Simulation summary

According to SevenNet-l3i5 (machine-learned potential), Au2Ag2SnSb (I4mm) has a V/N of 21.3 A^3/atom.
According to HISS, Ti3TaC (Pm-3m) (remark: without LO-TO splitting) has a top zone-centre optical mode of 616 1/cm.
At the r2SCAN+rVV10 level, Ca2FeO2F2 (I4/mmm) shows a formation energy per atom of -3.12 eV atom⁻¹.
At the HSE06 level, elemental rhodium (Rh) (R-3m) shows a V/N of 13.5 A^3/atom. In experiments on Rh (Fm-3m), the volume is 13.75 Å³/atom (diffraction).